In the lab, unstrained O3Sc2 (cubic, Ia-3) shows a band gap of 6.0 eV. At the DFT (LDA) level, B-type O3Sc2 (uniaxially strained by -1.5% along [001]) shows a calculated smallest direct gap of 3.714 eV.

As measured, unstrained RuGe (B20 cubic, P213) has a band gap of 0.15 eV (ceramic, electrical resistivity). At the MVS level, B20 RuGe (P213) (+2.25% biaxial strain in the (111) plane, other dimensions held) (remark: doubtful: the gap is so narrow that the bands may be crossed or inverted) shows a calculated smallest direct gap of 0.230 eV.

In the lab, unstrained KO3Ta (Pm-3m) shows a smallest direct gap of 4.15 eV (295 K, spectroscopic ellipsometry). At the GLLB-SC level, KO3Ta (Pm-3m, #221) (+3.6% [001]/[110] shear strain) shows a calculated smallest direct gap of 4.832 eV.

At the HISS+SOC level, ordered Ga0.25Al0.75As0.5Sb0.5 (P3m1, #156) (+1.12% [0001]/[11-20] shear strain) shows a calculated smallest direct gap of 0.519 eV, an energy relative to the unstrained cell of 0.337 meV/atom and a shear stress of 0.375 GPa.

According to GLLB-SC, BaSr2CaSe4 (P2/m) has a calculated smallest direct gap of 4.155 eV.

According to HISS+SOC, Na2HfSeO6 (R-3) has a calculated smallest direct gap of 5.338 eV, a hole mass (harmonic mean over directions) of 2.206 m_e, a shear modulus (Hill average) of 95.72 GPa, a Young's modulus (Hill average) of 242.8 GPa, an elastic constant C11 of 325.3 GPa and an elastic constant C12 of 100.5 GPa.

At the DFT (LDA) level, ordered Ga0.5Al0.5Sb (P3m1, #156) (uniaxially strained by +2% along [0001]) (remark: doubtful: the gap is so narrow that the bands may be crossed or inverted) shows a calculated smallest direct gap of 0.022 eV.

At the hybrid DFT (HSE06) level, GaNbO6Pb2 (P4/mmm, #123) shows a calculated smallest direct gap of 2.203 eV.